{"compound": "Cd2MgSSe2", "space_group": "I-4m2", "method": "SevenNet-l3i5 (machine-learned potential)", "lowest optical-branch frequency at the BZ center (negative for an imaginary mode) [1/cm]": 51.02}
{"compound": "Cr5Ca5O14", "space_group": "P-3m1, no. 164", "method": "PBE+U", "formation energy per atom [eV atom⁻¹]": -2.61}
{"compound": "ordered Mg0.2Zn0.8S0.8Se0.2", "space_group": "R3m, no. 160", "method": "DFT (LDA)", "unit-cell parameter a [Å]": 3.825, "cell parameter along the c axis [Å]": 47.09, "density [g/cm3]": 4.118, "⟨d_NN⟩ [Å]": 2.320, "d_min(Zn–first shell) [Å]": 2.295, "maximum distance from Zn to its first-shell neighbors [Å]": 2.411}
{"compound": "ordered Hf0.5Zr0.25Ti0.25O2", "space_group": "P-42m, no. 111", "system": "-0.75% [100] uniaxial strain", "method": "DFT-PBEsol", "strain-induced change in total energy [meV atom⁻¹]": 0.689, "σ (uniaxial, tension positive) [GPa]": -2.540}
{"compound": "ferroelectric sodium nitrite", "method": "BLYP+D3(BJ)", "lowest optical-branch frequency at the BZ center (negative for an imaginary mode) [1/cm]": 152.1}
{"compound": "PtSSe", "space_group": "C2, no. 5", "method": "PBE+D3(BJ)", "formation energy per atom [eV atom⁻¹]": -0.42}
{"compound": "NiCoGe2", "space_group": "Pmn2_1, no. 31", "system": "using the CoNiSi2 cell parameters", "method": "DFT-PBEsol", "DOS within ~0.2 eV of E_F [states/eV per atom]": 0.357}
{"compound": "PdAu4Ag", "space_group": "P-6m2, no. 187", "system": "at 6 gigapascals", "method": "PET-MAD-S 1.6 (machine-learned potential)", "cell volume per atom [Å³ per atom]": 16.8}
{"compound": "monoclinic GaAlO3", "space_group": "C2/m", "system": "-1% biaxial strain in the (001) plane", "method": "DFT-PBEsol", "unit-cell parameter a [Å]": 11.99, "unit-cell parameter b [Å]": 2.970, "cell parameter along the c axis [Å]": 5.752, "density [g/cm3]": 4.826, "⟨d_NN⟩ [Å]": 1.805, "d_min(Al–first shell) [Å]": 1.763}
{"compound": "InGa3N3Sb", "space_group": "P3m1", "system": "-1.6% biaxial strain in the (0001) plane", "method": "GFN1-xTB (tight binding)", "cell volume per atom [Å³ per atom]": 15.2}
{"compound": "CuAl2", "space_group": "P-3m1, no. 164", "system": "+2% (0001) biaxial strain, out-of-plane dimension fixed", "method": "WC", "DOS within ~0.2 eV of E_F [states/eV per atom]": 0.238, "Fermi velocity averaged over the Fermi surface [10⁵ m/s]": 10.16, "average in-plane stress (σ_xx + σ_yy)/2 (tensile > 0) [GPa]": 4.002}
{"compound": "AlInZn4O7", "space_group": "P6_3/mmc, no. 194", "method": "DFT (LDA)", "CBM effective mass [m0]": 0.21}
{"compound": "ordered AlP0.5As0.5", "space_group": "P3m1, no. 156", "system": "[1-100]–[0001] shear strain: +3.6%", "method": "HSE06@PBE", "computed VBM–CBM gap [eV]": 2.37}
{"compound": "ZrTiSi2", "space_group": "Pmc21", "method": "PET-OMAD-S (machine-learned potential)", "formation energy per atom [eV atom⁻¹]": -0.91}
{"compound": "In3SrNaP4", "space_group": "P-43m, no. 215", "system": "under biaxial strain of +2% in the (001) plane", "method": "PET-OMAD-S+D3(BJ) (machine-learned potential)", "cell volume per atom [Å³ per atom]": 26.7}
{"compound": "1T-PtSe2", "space_group": "P-3m1", "method": "vdW-DF-cx", "DOS within ~0.2 eV of E_F [states/eV per atom]": 0.248, "Fermi velocity averaged over the Fermi surface [10⁵ m/s]": 4.647}
{"compound": "NaLiSe2", "space_group": "P3m1", "method": "LAK", "CBM effective mass [m0]": 0.38}
{"compound": "AlNaSSe", "space_group": "R3m, no. 160", "method": "DFT (LDA)", "lowest optical-branch frequency at the BZ center (negative for an imaginary mode) [1/cm]": 44.82}
{"compound": "SnTiHf2S8", "system": "two-dimensional crystal", "method": "SCAN", "valence band maximum below the vacuum level [eV]": 6.64}
{"compound": "beta-brass (CuZn)", "space_group": "Pm-3m", "method": "SCAN", "cell volume per atom [Å³ per atom]": 12.3, "lab value": "volume = 12.77 Å³/atom (diffraction)"}
{"compound": "SrTiO3", "space_group": "P4mm", "method": "GW (G0W0 from LDA)", "computed minimum vertical band gap [eV]": 3.875, "lab value": "SrTiO3 (cubic perovskite, Pm-3m): smallest direct gap = 3.77 eV (single crystal, 300 K, spectroscopic ellipsometry)"}
{"compound": "Cd3S2Se", "space_group": "P3m1", "system": "-1% biaxial strain in the (0001) plane", "method": "Stillinger-Weber (force field)", "strain-induced change in total energy [meV atom⁻¹]": 2.114, "average in-plane stress (σ_xx + σ_yy)/2 (tensile > 0) [GPa]": -1.334}
{"compound": "NbTiO4", "space_group": "Cmmm, no. 65", "method": "DFT-PBE", "density [g/cm3]": 4.997, "⟨d_NN⟩ [Å]": 2.003, "unit-cell parameter a [Å]": 6.682, "unit-cell parameter b [Å]": 6.824, "cell parameter along the c axis [Å]": 2.984, "mean distance between the titanium site and the 6 closest atoms [Å]": 1.996}
{"compound": "WTaS2Se2", "space_group": "P3m1, no. 156", "method": "r2SCAN+D3(BJ)", "DOS within ~0.2 eV of E_F [states/eV per atom]": 0.402}